Computed values

PBEsol predicts that tetragonal Zn4SeS2Te [#82] has a V/N of 22 Å^3/atom.

LDA gives trigonal PbGe4C [#156] a V/N of 19 Å^3/atom.

r²SCAN+D4 gives MgZnO2 [Pmn21] (+0.8% biaxial strain in the (001) plane) a V/N of 12 Å^3/atom.

rVV10 predicts that Hf3STe2Se3 [P1] has a V/N of 28 Å^3/atom.

MACE-MPA-0 (machine-learned potential) predicts that tetragonal MnFeAl2 [#123] has a V/N of 12 Å^3/atom.

r²SCAN+rVV10 predicts that cubic W6RuCo [#200] has a V/N of 15 Å^3/atom.

LDA predicts that W2GaC [P63/mmc] has a V/N of 13 Å^3/atom.

LDA gives β-GaSe [P63/mmc] (+1.5% uniaxial strain along [1-100]) a V/N of 24 Å^3/atom. Measurements on unstrained GaSe (P63/mmc) find a volume of 24.13 Å³/atom (diffraction).